* monoclinic Al₃GaAs₂Sb₂ in No. 8: HSE06 lattice constant a 13.91 Å, lattice constant b 4.186 Å, lattice constant c 7.246 Å, density 4.347 g/cm³, mean distance to the nearest neighbour 2.516 Å, β of the conventional cell 100.0 °
* monoclinic HfS₃ in No. 11, indium atom occupying a sulfur lattice site (In_{S}) (site 1 of 3), 8.33% In doping: r²SCAN+rVV10 lattice constant a 4.956 Å, lattice constant b 3.569 Å, lattice constant c 10.58 Å, mean distance from the doped site to its nearest neighbour 3.042 Å, change in volume per atom 14.21 %
* tetragonal Al₃Rh in No. 136, germanium atom occupying an aluminum lattice site (Ge_{Al}) (2-fold site), 1/24 substitution: r²SCAN lattice constant a 6.510 Å, lattice constant c 6.377 Å, mean distance from the doped site to its 2 nearest neighbours 2.484 Å, change in volume per atom 0.037 %
* hexagonal Ti₅Si₃O in No. 193, zirconium atom occupying a titanium lattice site (Zr_{Ti}) (8-fold site), 10% Zr doping: r²SCAN lattice constant a 7.459 Å, lattice constant c 5.206 Å, mean distance from the doped site to its 8 nearest neighbours 2.657 Å, change in volume per atom 3.048 %
* monoclinic KGeH₃ in No. 6, tin atom occupying a germanium lattice site (Sn_{Ge}), 1/6 substitution: HSE06 lattice constant a 7.450 Å, lattice constant b 4.784 Å, lattice constant c 5.443 Å, mean distance from the doped site to its 3 nearest neighbours 1.790 Å, change in volume per atom 2.561 %
* tetragonal Ru₄NbY₃ in No. 123, iridium atom occupying a ruthenium lattice site (Ir_{Ru}) (8-fold site), 1/16 substitution: r²SCAN lattice constant a 3.302 Å, lattice constant c 13.61 Å, mean distance from the doped site to its 8 nearest neighbours 2.906 Å, change in volume per atom 0.186 %
* monoclinic Ca₃Li₄Si₂N₆ in No. 12: r²SCAN lattice constant a 5.775 Å, lattice constant b 9.679 Å, lattice constant c 5.958 Å; vs measured: a = 5.787 Å (single crystal, 295 K, single-crystal X-ray diffraction, on the paper's own axes)
* MoCoNi2Si5 in I-4m2, Re substituting for Mo, 1 in 5: r²SCAN lattice constant a 3.759 Å, lattice constant c 16.90 Å, mean distance from the doped site to its 10 nearest neighbours 2.591 Å, change in volume per atom -0.244 %
* monoclinic HgAg₄Ge₂S₇ in No. 9, copper atom occupying a silver lattice site (Cu_{Ag}) (site 2 of 4), 1/8 substitution: r²SCAN lattice constant a 17.55 Å, lattice constant b 6.767 Å, lattice constant c 10.50 Å, mean distance from the doped site to its 4 nearest neighbours 2.306 Å, change in volume per atom -2.040 %
* triclinic FeCuCl₃Br in No. 1, nickel atom occupying an iron lattice site (Ni_{Fe}), 1/4 substitution: r²SCAN lattice constant a 5.485 Å, lattice constant b 5.539 Å, lattice constant c 6.421 Å, mean distance from the doped site to its 4 nearest neighbours 2.226 Å, change in volume per atom -0.644 %
* monoclinic HfCl₂Br₂ in No. 13: r²SCAN+D3(BJ) lattice constant a 6.341 Å, lattice constant b 7.948 Å, lattice constant c 6.194 Å
* wurtzite ZnS in No. 186, silver atom occupying a zinc lattice site (Ag_{Zn}), 1/18 substitution: r²SCAN lattice constant a 3.812 Å, lattice constant c 6.278 Å, mean distance from the doped site to its 4 nearest neighbours 2.477 Å, change in volume per atom 0.849 %
* orthorhombic Si₈CGe₇ in No. 25, bismuth atom occupying a silicon lattice site (Bi_{Si}) (site 4 of 6), 1/16 substitution: r²SCAN lattice constant a 3.883 Å, lattice constant b 7.707 Å, lattice constant c 10.80 Å, mean distance from the doped site to its 4 nearest neighbours 2.625 Å, change in volume per atom 2.455 %
* cubic Zn₄Pd₄Ba₃ in No. 217: r²SCAN lattice constant a 8.011 Å, density 7.101 g/cm³, mean distance to the nearest neighbour 2.723 Å, shortest distance between two atoms 2.511 Å
* cubic BiNiAu in No. 216, zinc atom occupying a nickel lattice site (Zn_{Ni}), 1/8 substitution: r²SCAN lattice constant a 6.226 Å, mean distance from the doped site to its 8 nearest neighbours 2.765 Å, change in volume per atom 1.545 %
* tetragonal Zn₃Ca₂ in No. 127, sodium atom occupying a calcium lattice site (Na_{Ca}), 1/12 substitution: PBEsol lattice constant a 6.908 Å, lattice constant c 4.638 Å, mean distance from the doped site to its 15 nearest neighbours 3.305 Å, change in volume per atom -1.951 %
* tetragonal GaNi₂V in No. 139, tungsten atom occupying a vanadium lattice site (W_{V}), 1/8 substitution: PBEsol lattice constant a 3.924 Å, mean distance from the doped site to its 14 nearest neighbours 2.674 Å, change in volume per atom 0.885 %
* cubic Hf₃N₄ in No. 220, magnesium atom occupying a hafnium lattice site (Mg_{Hf}), 1/24 substitution: r²SCAN lattice constant a 6.704 Å, mean distance from the doped site to its 8 nearest neighbours 2.370 Å, change in volume per atom -0.091 %
* rhombohedral V₂Zr₃C₅ in No. 166: r²SCAN lattice constant a 3.195 Å, lattice constant c 38.55 Å
* cubic InLa₇ in No. 225, lead atom occupying an indium lattice site (Pb_{In}), 1/4 substitution: r²SCAN lattice constant a 10.31 Å, change in volume per atom 0.260 %
* rhombohedral LuYO₃ in No. 161: HSE06 lattice constant a 5.708 Å, lattice constant c 14.97 Å
* monoclinic Zn₂CdRb₂O₄ in No. 12: r²SCAN lattice constant a 13.86 Å, lattice constant b 3.394 Å, lattice constant c 6.436 Å
* monoclinic TiZrPb₂O₆ in No. 8: r²SCAN lattice constant a 5.967 Å, lattice constant b 5.805 Å, lattice constant c 7.977 Å
* hexagonal Zr₂Br₃Cl₃ in No. 189, sulfur atom occupying a chlorine lattice site (S_{Cl}), 1/9 substitution: r²SCAN+D3(BJ) (remark: doubtful: the cells may differ in a second way, such as a distortion that only some of them made, so their differences needn't come from the stated change) lattice constant a 6.622 Å, lattice constant c 6.153 Å, mean distance from the doped site to its 2 nearest neighbours 2.429 Å, change in volume per atom -0.454 %